Calculated properties

Within rev-vdW-DF2, tin substituting for titanium (Sn_{Ti}) in α-TiCl₃ (R-3) (doped with 25% tin) is found to have a density of states within about 0.4 eV of the Fermi energy of 0.697 states/eV per atom, an electron spin polarization in an energy window around EF of 58.75 %, a M_tot per cell of 1.999 μ_B and a maximum spin magnetic moment on a single atom of 0.881 μ_B.
Within vdW-DF2, the (101) surface of Ni2B (I4/mcm) (6.4 Å film) is found to have a density of states within about 0.2 eV of the Fermi energy of 0.644 states/eV per atom.
A 2D sheet of monoclinic AlVSe₄ (aluminum vanadium selenide) (P2/m) (2-layer-thick film) was studied in DFT (LDA), where its work function Φ equals 5.8 eV.
Within DFT-PBE, the (100) facet of tetragonal TiVO₄ (titanium vanadium oxide) (I-4m2) (slab thickness = 7.5 Å) is found to have a work function Φ of 4.7 eV.
Within DFT-PBE, neutral antisite indium on the scandium sublattice (In_{Sc}) (site 1 of 2) in monoclinic Sc₂In₂GaN₅ (scandium indium gallium nitride) (Cm) (30-atom supercell, elemental reference states) (remark: doubtful: it includes the strain energy of another functional's geometry) is found to have a defect formation energy of 4.5 eV.
monoclinic Ag-Al compound Ag₃Al₄ (C2/m) was studied in MACE-MPA-0 (machine-learned potential) (remark: without LO-TO splitting), where its maximum zone-center phonon frequency (no LO-TO splitting) equals 267 1/cm.
Within DFT-PBEsol, PbSb2O6-type SrSb₂O₆ (P-31m) is found to have a calculated band gap of 2.9 eV. Experiment gives it a band gap of 5.0 eV (powder, optical).
Within PET-OMat-S (machine-learned potential), the (001) facet of tetragonal HfZr₂N₃ (hafnium zirconium nitride) (I4/mmm) (slab thickness = 6.8 Å) is found to have a surface formation energy of 1.2 J/m2.